Computed values

* tetragonal Cu₂S (copper sulfide) [I4₁/amd, No. 141]: PBEsol volume 14.8 Å³ per atom; vs experiment: Cu2S (P43212): volume = 15.02 Å³/atom (diffraction)
* tetragonal YNiGa₃Ge (yttrium nickel gallium germanide) [I4mm, No. 107]: PBE lattice constant a 4.216 Å, lattice constant c 24.10 Å
* trigonal In₃PAsSb [P3m1, No. 156]: PBE0 calculated smallest direct gap 0.443 eV
* trigonal Cr₂Nb₂C₃Si [P3m1, No. 156], -1% biaxial strain in the (0001) plane: LDA lattice constant a 2.976 Å, lattice constant c 21.97 Å, density 6.977 g/cm³, mean distance to the nearest neighbour 2.123 Å, shortest distance from Si to its first shell of neighbours 2.500 Å, longest distance from Si to its first shell of neighbours 3.206 Å
* rhombohedral Bi₂FeGaO₆ (bismuth iron gallium oxide) [R3, No. 146]: r2SCAN largest spin moment on one atom 4.079 μB
* rutile-type NiF₂, +1% biaxial strain in the (001) plane: LDA (remark: doubtful) volume 10.1 Å³ per atom; vs experiment: unstrained NiF2 (P42/mnm): volume = 11.11 Å³/atom (diffraction)
* orthorhombic Sc₂PbSnO₆ (scandium lead tin oxide) [Pmm2, No. 25]: PBE volume 16.9 Å³ per atom
* tetragonal CuSe (copper selenide) [P4/nmm, No. 129]: rev-vdW-DF2 density of states within about 0.2 eV of the Fermi level 0.698 states/eV per atom, mean Fermi velocity 4.433 10⁵ m/s, energy relative to the P63/mmc structure 29.45 meV/atom
* NiFe [C2/m], -0.75% biaxial strain in the (100) plane: PET-OMat-S (machine-learned potential) volume 11.1 Å³ per atom; vs experiment: unstrained NiFe (P4/mmm): volume = 11.49 Å³/atom (diffraction)
* orthorhombic TaSb₂BiO₁₀ [Amm2, No. 38]: PBE calculated band gap 0.93 eV
* BeAl [P-6m2], at 8 GPa: LDA density of states within about 0.2 eV of the Fermi level 0.389 states/eV per atom
* orthorhombic intermetallic Ba₁₀InAl₁₀Sn [Pmm2, No. 25]: r2SCAN density 4.309 g/cm³, mean distance to the nearest neighbour 3.185 Å, lattice constant a 6.086 Å, lattice constant b 11.22 Å, lattice constant c 10.59 Å, mean distance from the Sn site to its 5 nearest neighbours 3.581 Å
* cubic Ga₃SbN₄ [P-43m, No. 215]: PBEsol density of states within about 0.2 eV of the Fermi level 0.276 states/eV per atom
* H3InO3 [P21/c]: HSE06@PBE calculated band gap 4.60 eV; vs experiment: H3InO3 (Im-3): band gap = 5.17 eV
* cubic perovskite CsPbF₃, +0.5% uniaxial strain along [111]: PBE+D3(BJ) energy relative to the unstrained cell 0.055 meV/atom, uniaxial stress, positive in tension 0.150 GPa
* trigonal In₂BP₂As [P3m1, No. 156]: MACE-MPA-0 (machine-learned potential) elastic constant C11 60.46 GPa, elastic constant C12 74.53 GPa, elastic constant C13 52.84 GPa, elastic constant C33 145.3 GPa, elastic constant C44 15.65 GPa